Formula & Space group & Case & Functional & Result & experiment \\
\hline
cesium tetrathiotungstate & #36 & - & r2SCAN+rVV10 & volume per atom 33.4 Å³ per atom & Cs2WS4 (Pnma): volume = 33.20 Å³/atom (170 K, diffraction) \\
BaMgO2 & I-42d & - & HSEsol & calculated E_g (direct) 5.03 eV; mass density 5.10 g/cm³; energy relative to competing phases 147 meV atom⁻¹ & - \\
niobium(IV) bromide & #12 & - & r2SCAN+D4 & volume per atom 29.6 Å³ per atom & volume = 28.93 Å³/atom (298 K, diffraction) \\
ReGdO₄Br₂ & #119 & - & DFT (r2SCAN) & mass density 5.13 g/cm³; atomization energy per atom 5.35 eV/atom & - \\
Ba₂OCl₂ & #72 & - & hybrid DFT (HSE06) & calculated E_g (direct) 4.69 eV & - \\
Na2Te2O7 & Imma & - & DFT (r2SCAN) & volume per atom 12.4 Å³ per atom & - \\
ZnY₂Te₄ & #227 & - & HSE06+D3 & volume per atom 31.8 Å³ per atom & - \\
CuKCs₂F₆ & #225 & - & hybrid DFT (HSE06) & calculated band gap E_g 4.32 eV & - \\
TaRbSe₃ & #160 & - & mBJ & calculated difference between the lowest direct gap and the fundamental band gap in mBJ 0.15 eV & - \\
K2Te7 & R-3 & - & hybrid DFT (HSE06) & bulk modulus calculated with the HSE06 hybrid functional 16 GPa; modulus of rigidity from HSE06 3 GPa; HSE06 Young's modulus 10 GPa & - \\
V₂N₃ & #62 & - & DFT (r2SCAN) & formation energy -0.79 eV/atom & - \\
HfMoO₇Te & #156 & compare: mixture & DFT-LDA & volume in the local-density approximation 13.78 Å³ per atom; LDA formation energy -2.330 eV/atom & - \\
SrY2Al2O7 & I4/mmm & - & DFT (r2SCAN) & mass density 5.39 g/cm³; energy relative to competing phases 1 meV atom⁻¹; atomization energy per atom 6.64 eV/atom & - \\
LiNbO3-type lithium osmate & - & - & a study of an altermagnet's splitting in HSE06 (with r2SCAN's k-mesh correction) & average altermagnetic splitting ⟨ΔE⟩ from HSE06 0.080 eV & - \\
anti-Ruddlesden-Popper Ca₄P₂O & - & - & diffusion Monte Carlo on cohesion (with LDA's fixed nodes) & cohesive energy E_coh from diffusion quantum Monte Carlo 4.27 eV/atom & - \\
NaBC & P63/mmc & - & hybrid DFT (HSE06) & calculated band gap E_g 1.88 eV & - \\